Calculated properties

* A15 AuZr3: LAK V/N 22 Å³/atom [measured: volume 20.64 Å³/atom (diffraction)]
* Cu4O3 [I41/amd]: revPBE+D3 V/N 12 Å³/atom [measured: volume 12.09 Å³/atom (diffraction)]
* half-Heusler titanium cobalt antimonide: HSEsol V/N 16 Å³/atom
* rock-salt LaTe [Fm-3m]: PBEsol, at 300 K with vibrations, on the crystal relaxed again in that V/N 33 Å³/atom [measured: volume 32.91 Å³/atom (diffraction)]
* monoclinic SnTl2S3 [C2/m]: AM05 V/N 28 Å³/atom [measured: volume 27.15 Å³/atom (diffraction)]
* hexagonal Ni5Pr [P6/mmm]: PBE+D3 V/N 14 Å³/atom [measured: volume 14.17 Å³/atom (diffraction)]
* Si-wadeite (potassium tetrasilicate): B3LYP V/N 12 Å³/atom [measured: volume 12.00 Å³/atom (diffraction)]
* skutterudite cobalt triarsenide: HSE06+D3 V/N 16 Å³/atom [measured: volume 17.20 Å³/atom (diffraction)]
* spinel cobalt(II,III) oxide: optB86b-vdW V/N 9 Å³/atom [measured: volume 9.43 Å³/atom (301 K, diffraction)]
* D022 VPt3 [I4/mmm]: GGA-PBEsol V/N 14 Å³/atom [measured: volume 14.58 Å³/atom (diffraction)]
* alpha-calcium silicon nitride: GGA-PBE V/N 12 Å³/atom [measured: volume 12.11 Å³/atom (150 K, diffraction)]
* Zn3P2S8 [P-4n2]: r2SCAN-L V/N 21 Å³/atom [measured: volume 21.31 Å³/atom (diffraction)]